First-principles data

Task: estimate the rSCAN result for a sheet of WSeTe in P-3m1 (2 layers).
Answer: electron affinity 3.33 eV

Task: estimate the r²SCAN+D4 result for the (11-20) face of GaAlAs2 in P3m1, no. 156 (8.0 Å slab).
Answer: VBM depth below vacuum 5.61 eV

Task: estimate the WC result for the (111) face of palladium (Pd) (4.5 Å slab).
Answer: work function φ 5.36 eV
When it is measured, the work function is 5.44 eV ((111) face).

Task: estimate the DFT (PBEsol) result for a neutral Pd vacancy (V_{Pd}) in MnP-type palladium monosilicide (32-atom supercell).
Answer: density of states within about 0.4 eV of the Fermi energy 0.268 states/eV per atom

Task: estimate the DFT (PBEsol) result for Ga substituting for Si (next to 4 Ge, 3 Nb, 1 Si and 2 W) in NbWGeSi3 in Pm (1 in 12).
Answer: density of states within about 0.4 eV of the Fermi energy 0.285 states/eV per atom

Task: estimate the DFT (PBE) result for C14 HfAl2 (remark: doubtful: it includes the strain energy of another functional's geometry).
Answer: heat of formation -0.45 eV/atom

Task: estimate the DFT (PBE) result for BaYbPBr in R3m, no. 160.
Answer: a 4.445 Å, c 22.55 Å, D_calc 5.441 g/cm3, ⟨d_NN⟩ 3.038 Å and minimum distance between any two atoms 2.899 Å

Q: What does DFT (PBEsol) give for the (11-20) face of BiPd in P6_3/mmc, no. 194 (8.5 Å slab)?
A: The surface formation energy is 0.83 J/m^2.

Task: estimate the DFT (r2SCAN) result for the (001) face of rock-salt magnesium selenide (10.9 Å slab).
Answer: surface formation energy 0.39 J/m^2

Task: estimate the PET-OMat-S (machine-learned potential) result for MgGeSi2N4 in I-4, no. 82.
Answer: heat of formation -0.69 eV/atom

Q: What does DFT (LDA) give for CdMg3O4 in Amm2, no. 38?
A: The directional harmonic mean hole mass ⟨1/m_h*⟩⁻¹ is 1.177 m0 and the highest phonon frequency at q = 0 for the cell used in the calculation is 605.9 cm^-1.

Q: What does DFT (PBE) give for the (100) surface of Pt2Ni3 in C2/m (7.5 Å film)?
A: The surface formation energy is 2.05 J/m^2.

Task: estimate the DFT (r2SCAN) result for a neutral K vacancy in KFeF3 in I4/mcm (30-atom cell, from the pure elements) (remark: doubtful: it includes the strain energy of another functional's geometry).
Answer: formation enthalpy 1.30 eV

Task: estimate the rSCAN result for the (110) face of cubic diamond (carbon) (slab thickness 12.6 Å, H-passivated).
Answer: VBM depth below vacuum 3.12 eV

Task: estimate the MEAM (force field) result for Mn2FeCo in Immm, no. 71.
Answer: isotropic shear modulus μ (Hill approximation) 51.43 GPa, E_VRH 140.2 GPa, Poisson's ratio ν_H in the Hill approximation 0.363, isotropic aggregate V_P 5.496 km s⁻¹, aggregate shear-wave velocity V_S 2.550 km s⁻¹ and elastic-constant Debye temperature T_D 375.7 K

Task: estimate the HSE06@PBE result for a neutral S vacancy (V_{S}) in wurtzite zinc(II) sulfide (-1% biaxial strain in the (0001) plane, 36-atom supercell).
Answer: calculated maximum gap around the Fermi energy 2.830 eV and calculated E_LUMO − E_HOMO 2.830 eV
As measured, undoped ZnS (2H, P63mc) has a band gap of 3.91 eV (2 K, gap at Gamma).

Task: estimate the DFT (r2SCAN) result for the (10-10) face of cinnabar cadmium telluride in P3_121, no. 152 (5.2 Å slab).
Answer: electron affinity 3.94 eV
Experiment gives CdTe (zinc blende, F-43m) an electron affinity of 4.28 eV (300 K).

Q: What does HSE06@PBE give for the (001) face of cubic zirconium oxysulfide (5.7 Å slab)?
A: The electron affinity is 2.59 eV.

Task: estimate the PET-OMat-S (machine-learned potential) result for B3P2N in Cmc2_1, no. 36.
Answer: isotropic shear modulus μ (Hill approximation) 187.8 GPa, E_VRH 428.3 GPa, highest phonon frequency at q = 0 for the cell used in the calculation 929.4 cm^-1, enthalpy of mixing ΔH_mix from the P63mc end members BN and BP 265.7 meV atom⁻¹, Poisson's ratio ν_H in the Hill approximation 0.140 and empirically estimated Vickers hardness 28.36 GPa

Q: What does PET-OMat-S (machine-learned potential) give for a Cr atom occupying a Mo lattice site (Cr_{Mo}) (15-fold site) in D88 pentamolybdenum trisilicide (site fraction 1/20)?
A: The energy of substitution is 0.53 eV.

Q: What does DFT (PBEsol) give for the (11-20) surface of BaCd2CTe in P3m1 (8.8 Å film)?
A: The VBM depth below vacuum is 3.91 eV.

Task: estimate the PET-OMat-S (machine-learned potential) result for the (11-20) surface of CrNiTe2 in P-3m1 (4.0 Å film).
Answer: surface formation energy 0.22 J/m^2

Q: What does DFT (PBE) give for a neutral Zn-on-Mg antisite in MgZnO2 in R3m (under +3% of biaxial strain in the (0001) plane ({111} on the underlying cubic axes), 28-atom cell)?
A: The calculated maximum gap around the Fermi energy is 1.436 eV and the calculated E_LUMO − E_HOMO is 1.436 eV.
In the lab, Mg0.5Zn0.5O (alloy) shows a band gap of 4.5 eV (film).

Q: What does PET-OMat-S (machine-learned potential) give for the (0001) face of GaAlO3 in R-3, no. 148 (8.8 Å slab)?
A: The surface formation energy is 0.92 J/m^2.